compound, symmetry, case, functional, remark, result, expt.
LaRu3Pb2, No. 191, P = 1.5 GPa, PBE, -, net moment 0.12 μB per atom, -
KBiO2, No. 166, P = 2.5 GPa, r²SCAN, -, volume 16.9 Å³ per atom, KBiO2 (C2/c) at ambient pressure: volume = 18.92 Å³/atom (diffraction)
In2AsSb, No. 156, -, PET-MAD-S 1.6 (machine-learned potential), without LO-TO splitting, top optical phonon 205 cm⁻¹, -
NiCo2Si2, P3m1, -, MACE-MPA-0 (machine-learned potential), -, shear modulus (Hill average) 69.93 GPa; Young's modulus (Hill average) 187.2 GPa; elastic constant C11 311.8 GPa; elastic constant C12 176.0 GPa; elastic constant C13 102.2 GPa; elastic constant C33 350.7 GPa, -
spinel cadmium dichromium tetraoxide, -, -, PBEsol, -, net moment 0.86 μB per atom, -
w-boron nitride, No. 186, -, WC, -, calculated band gap 5.05 eV, "BN (phase not stated): band gap = 6.4 eV (300 K, indirect)"
6H-carborundum, -, -, r²SCAN, doubtful: it includes the strain energy of another functional's geometry, energy relative to the R3m structure -0.10 meV/atom, -
Ba2SnTiO6, No. 123, (001) plane strained biaxially by +0.8%, rigid-ion Morse (force field), -, "energy relative to the unstrained cell 1.367 meV/atom; mean in-plane stress, positive in tension 2.012 GPa", -
HfZrSi2O8, No. 25, -, PBE+D3(BJ), -, energy of formation -2.71 eV per atom, -
Mg3GaAlO6, No. 160, -, r²SCAN, doubtful, hole mass (harmonic mean over directions) 4.129 m_e, -
BaSrHfTiO6, No. 47, (100) plane strained biaxially by +1%, PBEsol, -, lattice constant a 4.032 Å; lattice constant b 5.744 Å; lattice constant c 5.748 Å; density 6.827 g/cm³; mean distance to the nearest neighbour 2.164 Å; shortest distance from Ba to its first shell of neighbours 2.872 Å, -
Mo3ReS8, No. 187, -, GFN1-xTB (tight binding), doubtful: it relaxed to a cell whose proportions differ from the given one's by over 8%, elastic constant C33 78.84 GPa; elastic constant C44 5.10 GPa; Poisson's ratio (Hill average) 0.343, -
Sr2TaSnO6, No. 123, -, MACE-MPA-0 (machine-learned potential), without LO-TO splitting, top optical phonon 581 cm⁻¹, -
Li2TaNbO6, No. 146, (0001) plane strained biaxially by +0.75%, PET-OMat-S (machine-learned potential), -, volume 11.0 Å³ per atom, -
Heusler TiCo2Sn, No. 225, -, LAK, -, mean Fermi velocity 4.537 10⁵ m/s; largest spin moment on one atom 1.403 μB, "ordered moment = 1.03 μB (for Co, Moment per Co)"
ZnO, F-43m, -, LDA, -, shear modulus (Hill average) 42.90 GPa; Young's modulus (Hill average) 118.3 GPa; elastic constant C11 190.1 GPa; elastic constant C12 148.4 GPa; elastic constant C44 69.27 GPa, "ZnO (P63mc): Young's modulus = 129 GPa (approximate, value used for microwire); ZnO (hexagonal, P63mc): shear modulus = 45 GPa (polycrystal, 293 K)"